Computed values

- corundum-type In2O3 (R-3c), +4.5% shear strain between [1-100] and [0001]: DFT (PBEsol) (remark: without LO-TO splitting) highest Γ-point phonon frequency 597 cm-1; vs measured: unstrained In2O3 (R-3c): highest zone-centre phonon 590.3 cm⁻¹ (powder, room-temperature Raman scattering)
- LaIn3 (Pm-3m): DFT (PBEsol) (remark: without LO-TO splitting) highest Γ-point phonon frequency 145 cm-1
- B2NSb (P-6m2): rev-vdW-DF2 (remark: without LO-TO splitting) highest Γ-point phonon frequency 1056 cm-1
- MoSi3C4 (P3m1): MACE-MPA-0 (machine-learned potential) (remark: without LO-TO splitting) highest Γ-point phonon frequency 799 cm-1
- HfWO5 (I4mm): CHGNet 0.3.0 (machine-learned potential) (remark: without LO-TO splitting) highest Γ-point phonon frequency 1001 cm-1
- ZrMoN2 (P-6m2): MACE-MPA-0 (machine-learned potential) (remark: without LO-TO splitting) highest Γ-point phonon frequency 488 cm-1
- MgCd2S3 (Imm2), on the lattice of MgCd2Se3: DFT (PBEsol) (remark: without LO-TO splitting) highest Γ-point phonon frequency 263 cm-1
- Ge2Al2S5 (P-3m1): DFT-LDA (remark: without LO-TO splitting) highest Γ-point phonon frequency 425 cm-1
- LaB6 (Pm-3m): PET-MAD-S 1.6 (machine-learned potential) (remark: without LO-TO splitting) highest Γ-point phonon frequency 1032 cm-1; vs measured: highest zone-centre phonon 1256 cm⁻¹ (single crystal, A1g mode, highest of the Raman-active modes, Raman scattering)
- cubic ZrN: RPBE (remark: without LO-TO splitting) highest Γ-point phonon frequency 464 cm-1
- wurtzite CdSe (P63mc), +1.5% biaxial strain in the (0001) plane: vdW-DF-C09 (remark: without LO-TO splitting) highest Γ-point phonon frequency 193 cm-1
- ordered CdSe0.5Te0.5 (P3m1), at 8 GPa: PBE+D3(BJ) (remark: without LO-TO splitting) highest Γ-point phonon frequency 219 cm-1